DFT results

Ti7Ge (P-6m2) | DFT (r2SCAN) | ΔE_f: -0.22 eV per atom
BaSc2Sn3 (Pmma) | DFT (r2SCAN) | ΔE_f: -0.46 eV per atom
HfTe2O5F2 (Cmme) | HSE06+D3 | ΔE_f: -2.04 eV per atom
Ba2Co2O5 (Pnma) | r2SCAN+U | ΔE_f: -2.05 eV per atom
Na3Pd2AuSe4 (Cm) | DFT (r2SCAN) | ΔE_f: -0.74 eV per atom
KMnAs (P4/nmm) | r2SCAN+rVV10 | ΔE_f: -0.69 eV per atom
SrRuO4 (P2_1/c) | DFT (r2SCAN) | ΔE_f: -1.81 eV per atom
SiI4 (I-42m) | DFT (r2SCAN) | ΔE_f: -0.43 eV per atom [measured: SiI4 (Pa-3): formation enthalpy -189.5 kJ/mol (298 K)]
MgV2Pd2 (I4/mmm) | DFT-PBEsol | ΔE_f: -0.29 eV per atom
HfAl (P4/mmm) | DFT (r2SCAN) | ΔE_f: -0.39 eV per atom [measured: HfAl (Cmcm): formation enthalpy -79.79 kJ/mol (direct synthesis calorimetry)]
Na2W4O13 (P2_1) | DFT (r2SCAN) | ΔE_f: -2.26 eV per atom [measured: Na2W4O13 (P-1): formation enthalpy -4146 kJ/mol]
Mo3GeAs4 (P-4n2) | r2SCAN+rVV10 | ΔE_f: -0.14 eV per atom
AgTiVO5 (P2_1/m), spin-paired calculation | DFT (r2SCAN) | ΔE_f: -2.35 eV per atom
Ni2TiS4 (Imma) | DFT (r2SCAN) | ΔE_f: -0.89 eV per atom
Cu4(SO4)Te (P1) | r2SCAN+rVV10 | ΔE_f: -0.73 eV per atom
WO2 (Pmna) | r2SCAN+U | ΔE_f: -1.82 eV per atom [measured: WO2 (P21/c): formation enthalpy -587 kJ/mol, or -2.03 eV/atom]
NaSrCd2GeBi (P2_1/m) | r2SCAN+rVV10 | ΔE_f: -0.44 eV per atom
Cu5AgP2 (P31m) | r2SCAN+rVV10 | ΔE_f: 0.01 eV per atom
GaNbO2 (P2_1), spin-paired calculation | DFT (r2SCAN) | ΔE_f: -2.05 eV per atom
BaHfWO6 (Pnma) | DFT (r2SCAN) | ΔE_f: -3.12 eV per atom
LiMn2O4 (P41) | r2SCAN+U | ΔE_f: -2.07 eV per atom [measured: LiMn2O4 (Fd-3m): formation enthalpy -1381 kJ/mol (298 K)]
Ti8OsCu2Te (P-1) | HSE06+D3 | ΔE_f: -0.33 eV per atom
KMoO2 (R-3m) | r2SCAN+U | ΔE_f: -1.92 eV per atom
BaSnSb2S6 (P2_1/c) | DFT (r2SCAN) | ΔE_f: -0.83 eV per atom
PaReN3 (Pnma) | DFT (r2SCAN) | ΔE_f: -1.05 eV per atom
BaSrRuNbO6 (F-43m) | DFT (r2SCAN) | ΔE_f: -2.68 eV per atom
V3As2Se3 (P2_1/m) | r2SCAN+rVV10 | ΔE_f: -0.77 eV per atom
CuBeO2 (P4_2/mmc) | r2SCANh | ΔE_f: -1.88 eV per atom
rhombohedral Cr2S3 | DFT (r2SCAN) | ΔE_f: -1.06 eV per atom [measured: Cr2S3 (phase not stated): formation enthalpy -432.3 kJ/mol (298.15 K)]
AlC3N5 (P2_1/c) | r2SCAN+rVV10 | ΔE_f: -0.31 eV per atom
Ba2CuSe3 (P4/nmm) | DFT (r2SCAN) | ΔE_f: -1.67 eV per atom
SrMg5Ge3 (Cmcm) | DFT (r2SCAN) | ΔE_f: -0.38 eV per atom